First-principles data

* InAl2 [I4/mmm]: vdW-DF3-opt1 electronic DOS in a window of about ±0.2 eV centered on the Fermi energy 0.422 states/eV per atom, average band velocity magnitude at E<sub>F</sub> 11.49 10⁵ m/s
* CaIrO<sub>3</sub> (calcium iridate) [No. 182], +1.5% biaxial strain parallel to (0001), zero out-of-plane strain: r2SCAN mean nearest-neighbor separation 2.103 Å, min. Ca–1NN distance 2.399 Å, longest center-to-vertex distance in the Ca coordination polyhedron 2.399 Å
* 15R-zinc sulphide, (0001) plane strained biaxially by +1.5%: LDA atomic volume 19.3 A^3/atom; vs experiment: unstrained ZnS (15-layer polytype, R3m): volume 19.85 Å³/atom (diffraction)
* ordered Ti<sub>0.25</sub>Zr<sub>0.75</sub>Se<sub>1.5</sub>Te<sub>0.5</sub> [No. 156], P = 4.5 GPa: rev-vdW-DF2 atomic volume 22.9 A^3/atom
* AsC<sub>2</sub>Nb<sub>4</sub>Zn [No. 187]: MACE-MPA-0 (machine-learned potential) formation energy -0.51 eV atom⁻¹
* Pb<sub>4</sub>S<sub>6</sub>SeSn<sub>3</sub> [No. 8], +1% axial strain in the [010] direction: HSE06 atomic volume 26.5 A^3/atom
* Hg<sub>2</sub>MgTe<sub>3</sub> [No. 9]: SevenNet-0 (machine-learned potential) (remark: without LO-TO splitting) highest phonon wavenumber at q = 0 (without LO–TO splitting) 236 cm^-1
* Au<sub>5</sub>Co [No. 123], (001) plane strained biaxially by -0.75%: PBEsol strain energy 0.780 meV atom⁻¹, ⟨σ<sub>∥</sub>⟩ (tension positive) -1.004 GPa
* Lu3PdNi2 [P4/mmm]: LDA (remark: doubtful: it includes the strain energy of another functional's geometry) formation energy -0.59 eV atom⁻¹
* vacancy-ordered double perovskite Rb2MoBr6: PBEsol theoretical band-gap energy 0.00 eV
* LiZnAs (lithium zinc arsenide) [No. 186]: PBEsol lowest ω<sub>opt</sub>(Γ) (< 0 if imaginary) 86.36 cm^-1
* Cs4CdZnGe2 [C2/m], on the lattice of Cs4CdZnPb2: HSE06 theoretical lowest direct band-gap energy E<sub>dir</sub> 0.419 eV
* SnV<sub>4</sub>W<sub>4</sub> [No. 44]: r2SCAN electronic DOS in a window of about ±0.2 eV centered on the Fermi energy 0.928 states/eV per atom
* GaGeMn [No. 129], +3.6% biaxial strain parallel to (001), zero out-of-plane strain: PBEsol+DMFT long-time d-shell moment in the paramagnet (maximum over sites) 2.111 μB, largest instantaneous d-electron local moment 2.718 μB
* B<sub>6</sub>TiV [No. 8]: MACE-MPA-0 (machine-learned potential) incompressibility 275 GPa
* ordered BaIrAl<sub>3.5</sub>In<sub>0.5</sub> [No. 10]: MACE-MPA-0 (machine-learned potential) atomic volume 22.5 A^3/atom